Simulation summary

| crystal | symmetry | system | theory | calculated band-gap energy [eV] | lab value |
|---|---|---|---|---|---|
| γ-Ca₃P₂O₈ | - | - | HSE06@PBE | 7.59 | - |
| InAuCuSb | P3m1 | - | PBEsol | 0.00 | - |
| CrF₂(001) surface | P2₁/c, no. 14 | 11.8 Å slab | HSE06 | 1.38 | - |
| SiO₂ | Pna2₁, no. 33 | - | HSE06 | 7.37 | SiO2 (amorphous, fused silica): band gap 9.0 eV (298 K) |
| w-BN(101̄0) surface | P6₃mc, no. 186 | 4.4 Å slab | LDA | 4.48 | bulk BN (hexagonal (h-BN), P63/mmc): band gap 5.8 eV (reflection) |
| OsSe₂(010) surface | Pnnm, no. 58 | 8.9 Å slab | PBEsol | 0.00 | - |
| rutile-type ZrO2 | P42/mnm | (001) surface, 9.7 Å film | RPBE | 3.87 | bulk ZrO2 (phase not stated): band gap 5.8 eV (indirect) |
| In₂GaP₂As | Cm, no. 8 | - | PBE0@PBE | 1.73 | - |
| vacancy-ordered double perovskite Cs2PtCl6 | Fm-3m | - | HSE06@PBE | 3.41 | optical gap 2.16 eV (powder) |
| PbMgO₃(112̄0) surface | R3c, no. 161 | 8.1 Å slab | LDA | 0.65 | - |
| θ-Al2O3 | C2/m | (100) surface, 11.5 Å film | HSEsol | 6.14 | bulk Al2O3 (θ, C2/m): band gap 7.4 eV |
| hexagonal NiSe | P6₃/mmc, no. 194 | - | r2SCAN | 0.00 | - |